First-principles data

- cubic cesium lead bromide (Pm-3m), under uniaxial strain of +1.6% in the [111] direction: MACE-MPA-0 (machine-learned potential) volume 43.6 Å³/atom; vs measured: unstrained CsPbBr3 (Pm-3m): volume = 40.45 Å³/atom (diffraction)
- CaGaLi (P-6m2): r2SCAN+SOC density of states within about 0.2 eV of the Fermi level 0.740 states/eV per atom
- As2Ga3Sb (P3m1): SevenNet-l3i5 (machine-learned potential) formation energy -0.26 eV/atom
- Al4Cu3LiO8 (C2): DFT (r2SCAN) mean electron effective mass 0.61 m_e
- Sn2TiN2O (I4/mmm): SevenNet-l3i5 (machine-learned potential) volume 13.7 Å³/atom
- AlBN2 (P-6m2): r2SCAN+rVV10 calculated band gap 3.54 eV
- GeN4Si2 (P21/m): SevenNet-0 (machine-learned potential) volume 11.3 Å³/atom
- Ge5SiN8 (Pm), -1% uniaxial strain along [001]: DFT-PBE longest distance from Ge to its first shell of neighbours 1.883 Å, mean transverse strain 0.288 %
- α-lithium gallate: HSE06@PBE calculated smallest direct gap 6.373 eV; vs measured: LiGaO2 (Pna21): band gap = 5.2 eV
- Pb2ScVO6 (Amm2), on the lattice of Pb2ScNbO6: DFT-PBEsol calculated band gap 2.18 eV
- Ag2I3 (R-3c), on the lattice of Ag2Br3: DFT (r2SCAN) mean distance to the nearest neighbour 2.829 Å, mean distance from the I site to its 4 nearest neighbours 2.840 Å
- Si3GeSn2 (Imm2): DFT-PBEsol (remark: doubtful: the gap is so narrow that the bands may be crossed or inverted) calculated smallest direct gap 0.167 eV
- VZn3 (Pm-3m): MACE-MPA-0 (machine-learned potential) volume 14.0 Å³/atom; vs measured: volume = 14.24 Å³/atom (diffraction)
- FeCoNi (P3m1), -3% uniaxial strain along [0001]: DFT-PBEsol density of states within about 0.2 eV of the Fermi level 1.313 states/eV per atom, mean Fermi velocity 2.321 10⁵ m/s, spin polarisation near the Fermi level -59.00 %, largest spin moment on one atom 2.327 μB, energy relative to the unstrained cell 10.71 meV/atom, uniaxial stress, positive in tension -10.13 GPa
- wurtzite zinc sulphide (P63mc): LDA (VWN) calculated band gap 1.82 eV; vs measured: band gap = 3.91 eV (2H, 2 K, gap at Gamma)
- InN4Sc2Y (R-3m): DFT-PBEsol elastic constant C33 368.8 GPa, elastic constant C44 105.4 GPa, Poisson's ratio (Hill average) 0.241, longitudinal speed of sound in a polycrystal 7.718 km/s, transverse speed of sound in a polycrystal 4.510 km/s, elastic Debye temperature 645.1 K
- Hg4S2SeTe (P3m1), P3m1 atomic arrangement with 10% mixed pairs: MACE-MPA-0 (machine-learned potential) formation energy -0.14 eV/atom
- thortveitite-type indium germanate: mBJ calculated smallest direct gap 4.013 eV; vs measured: band gap = 4.43 eV
- AlGa3Se6 (Cm): HSE06@PBE calculated band gap 1.27 eV
- NbPS (Immm): DFT-PBEsol longest distance from P to its first shell of neighbours 2.569 Å
- MoSeTe, sheet, +4.8% biaxial strain in its plane: DFT-PBEsol (remark: doubtful) electron affinity 4.73 eV
- Mo4SSe7 (Cm), under uniaxial strain of +0.8% in the [010] direction: DFT (LDA) hole mass (harmonic mean over directions) 0.828 m_e
- wurtzite boron nitride, under uniaxial strain of -1% in the [0001] direction: GW (G0W0@LDA) calculated band gap 7.11 eV; vs measured: unstrained BN (hexagonal, P63/mmc): band gap = 5.97 eV (single crystal)
- titanium dibromide, atomically thin sheet, +2.4% uniaxial strain along the shortest lattice vector, other dimensions fixed: PBEsol+SOC electron affinity 4.20 eV
- HZO (Pc), 1.5 GPa: DFT (r2SCAN) (remark: doubtful) hole mass (harmonic mean over directions) 2.529 m_e
- hafnon (hafnium silicate), shear strain of +3.38% between the [100] and [001] directions: DFT-PBE mean distance to the nearest neighbour 1.717 Å, shortest distance from Si to its first shell of neighbours 1.631 Å, longest distance from Si to its first shell of neighbours 1.646 Å
- C3CrN3Ta5 (Imm2): AM05 (remark: doubtful: it includes the strain energy of another functional's geometry) formation energy -0.63 eV/atom
- FeLaO6Sb2 (R3), 2.5 GPa: DFT-PBEsol largest spin moment on one atom 3.896 μB
- manganese orthotitanate (Fd-3m), 10 GPa: DFT-PBEsol volume 10.6 Å³/atom; vs measured: Mn2TiO4 (Fd-3m) at ambient pressure: volume = 11.67 Å³/atom (diffraction)
- I6Li2Pd (I4/mmm): DFT-PBEsol calculated band gap 0.00 eV
- RbVNiO6 (Imma): PET-OMat-S (machine-learned potential) bulk modulus 74 GPa
- Hf2O8SiSn (I-4m2): DFT-PBE volume 12.1 Å³/atom